Simulation summary

Task: estimate the LDA+U result for GaVO4 (F-43m) (remark: without LO-TO splitting).
Answer: highest-frequency Γ mode without LO–TO splitting 1050 cm-1

Task: estimate the DFT-r2SCAN result for GaIn2Zr (P4/mmm, #123).
Answer: formation enthalpy -0.33 eV atom⁻¹

Q: What does DFT-r2SCAN give for TaRh2Ga (I4/mmm)?
A: The electron-phonon resistivity at 300 K is 33.8 μΩ-cm.

Q: What does DFT-HSE06 give for Co2Fe3Zr (Imm2, #44) (remark: doubtful: the cell and its end members may not have kept one structure)?
A: The mixing enthalpy with respect to F-43m ZrCo5 and F-43m ZrFe5 is -105.7 meV per atom.

Task: estimate the DFT-PBEsol result for Hf2BSe (P6_3/mmc, #194) (in the unit cell of Hf2CSe).
Answer: N(E) within ~0.2 eV of EF 0.426 states/eV per atom

Q: What does MS2 give for molybdenum dinitride (P-6m2, #187) (under 2.5 GPa pressure)?
A: The calculated lowest direct band-gap energy E_dir is 1.232 eV.

Task: estimate the evGW0@r2SCAN result for GeO2 (Pnma).
Answer: calculated energy band gap 5.99 eV
Experimentally, GeO2 (rutile, P42/mnm) has a band gap of 4.68 eV (10 K, optical absorption).

Task: estimate the DFT-r2SCAN result for InCd2AgSe2S2 (Fmm2, #42).
Answer: lowest optical phonon frequency at Γ (imaginary shown as negative) 36.96 cm-1